DFT results

With SevenNet-0 (machine-learned potential), we obtain for thiogallate-type cadmium aluminum selenide (+1.6% equibiaxial strain in (001)) a V/N of 27.3 A^3/atom. As measured, unstrained CdAl2Se4 (I-4) has a volume of 25.20 Å³/atom (diffraction). Calculations on In3NP2 (space group P3m1, No. 156) with PET-MAD-S 1.6 (machine-learned potential) yield a V/N of 22.1 A^3/atom. With MACE-MPA-0 (machine-learned potential), we obtain for PbCO3 (space group R3m) a V/N of 14.1 A^3/atom. Experimentally, PbCO3 (Pnma) has a volume of 13.54 Å³/atom (diffraction). Calculations on NiPtS2 (space group Pmmm, No. 47) (-3% equibiaxial strain in (001)) with SevenNet-l3i5 (machine-learned potential) yield a V/N of 16.8 A^3/atom. Calculations on TiMoS2Se2 (space group P3m1) (-1.5% uniaxial strain along [1-100]) with GFN1-xTB (tight binding) (remark: doubtful: it relaxed to a cell whose proportions differ from the given one's by over 8%) yield a V/N of 18.4 A^3/atom. Calculations on bismuth (Bi) (space group Im-3m, No. 229) with PBE+D4 yield a V/N of 30.4 A^3/atom. Experiment gives Bi (R-3m) a volume of 35.38 Å³/atom (diffraction). Calculations on GeSi (space group P2/c, No. 13) (+1.5% equibiaxial strain in (001)) with PET-MAD-S 1.6 (machine-learned potential) yield a V/N of 17.3 A^3/atom. Calculations on HfO8Ti2Zr (space group Pm, No. 6) (-1% strain applied along the [001] axis) with PET-OMAD-S (machine-learned potential) yield a V/N of 18.5 A^3/atom.